NiPdSi2 [P2_1, No. 4], -2.25% [001] uniaxial strain, lateral dimensions fixed by TPSS → density of states within about 0.2 eV of the Fermi level 0.298 states/eV per atom
GdNi2Si2 [I4/mmm, No. 139] by DFT (PBEsol) → density 7.456 g/cm³, mean distance to the nearest neighbour 2.437 Å, lattice constant a 3.944 Å, lattice constant c 9.474 Å, mean distance from the Ni site to its 4 nearest neighbours 2.286 Å; vs experiment: a = 3.973, c = 9.583 Å (polycrystal, 20 K, neutron powder diffraction)
GeSSe, sheet, strained +2% along both in-plane axes by r2SCAN meta-GGA → lowest optical phonon at the zone centre (negative if imaginary) 138.3 cm⁻¹
Ba2FeNbO6 [P4/mmm, No. 123], P4/mmm-ordered, unlike-pair fraction 67% by TPSS → net moment 0.4 μB/atom
BiO4Ta [Cmmm, No. 65] by MACE-MPA-0 (machine-learned potential) → volume 15 Å³/atom; vs experiment: BiO4Ta (Pnna): volume 13.72 Å³/atom (diffraction)
TiW5N6 [C2/m] by PET-OMat-S (machine-learned potential) → bulk modulus 282 GPa
HfO8Ti2W [Pm, No. 6], uniaxial [100] strain of -3% by SevenNet-0 (machine-learned potential) → energy relative to the unstrained cell 3.555 meV/atom, uniaxial stress, positive in tension -3.213 GPa
InPd5 [Pmm2, No. 25], cell parameters taken from Ag5In by DFT (PBEsol) (remark: doubtful) → density of states within about 0.4 eV of the Fermi level 1.145 states/eV per atom
ordered MoSe0.25Te1.75 [P3m1, No. 156], uniaxial [1-100] strain of -0.5% by DFT-LDA (remark: doubtful: the k-points may have missed a band edge, or a crossing of bands) → mean electron mass 0.55 m_e
As2Ga3InSb2 [Pm, No. 6], -3% biaxial (001) strain at constant perpendicular cell length by DFT (PBEsol) → energy relative to the unstrained cell 22.60 meV/atom, mean in-plane stress, positive in tension -4.673 GPa
HfS2SnTe2 [P3m1, No. 156], +0.5% (0001) biaxial strain by PBE+D3(BJ) → lattice constant a 3.812 Å, lattice constant c 12.63 Å, density 6.441 g/cm³, mean distance to the nearest neighbour 2.694 Å, shortest distance from Hf to its first shell of neighbours 2.543 Å, longest distance from Hf to its first shell of neighbours 2.543 Å
HfTe4W, sheet, cell parameters taken from WMoTe4 by DFT (PBE) → mean distance to the nearest neighbour 2.781 Å, height between the outermost atoms 3.872 Å, mean distance from the Hf site to its 8 nearest neighbours 3.002 Å
OPbS [P4/nmm, No. 129] by PBE+D3(BJ) → lowest optical phonon at the zone centre (negative if imaginary) -131.2 cm⁻¹
W2TiVO8 [Pmmm] by DFT (PBE) (remark: doubtful) → lattice constant a 2.822 Å, lattice constant b 6.692 Å, lattice constant c 6.893 Å, density 7.583 g/cm³, mean distance to the nearest neighbour 1.975 Å
eta-Hf3N2, +1% (0001) biaxial strain by SevenNet-l3i5 (machine-learned potential) → volume 14 Å³/atom
Ti5C2N3 [R-3m], -2% biaxial strain in the (0001) plane by DFT (PBEsol) → volume 9 Å³/atom
W6C5 [C2/m], +1.5% uniaxial strain along [100], other dimensions held by DFT-LDA (remark: doubtful) → energy relative to the unstrained cell 4.931 meV/atom
CuF4Fe [Cmmm, No. 65] by DFT (PBEsol) → calculated band gap 0.0 eV
HfSSe [P3m1, No. 156], -1% (0001) biaxial strain by PBE+D3(BJ) → volume 22 Å³/atom
SiZr [Pnma, No. 62], cell parameters taken from IrSi by DFT-LDA → density of states within about 0.4 eV of the Fermi level 0.747 states/eV per atom
Mo3N4Zr [P-3m1, No. 164], under an applied pressure of 3 GPa by rev-vdW-DF2 → density of states within about 0.2 eV of the Fermi level 0.389 states/eV per atom
S4SnZr [P-3m1, No. 164] by PET-OMat-S (machine-learned potential) (remark: doubtful: it includes the strain energy of another functional's geometry) → energy of formation -1.0 eV/atom
BiSbTe3 [R3m, No. 160], uniaxial [11-20] strain of -0.75% by PET-MAD-S 1.6+D3(BJ) (machine-learned potential) → energy relative to the unstrained cell 0.200 meV/atom, uniaxial stress, positive in tension -0.282 GPa
O6Pb2SnTi [Pmm2, No. 25] by MACE-MPA-0 (machine-learned potential) → lowest optical phonon at the zone centre (negative if imaginary) -40.91 cm⁻¹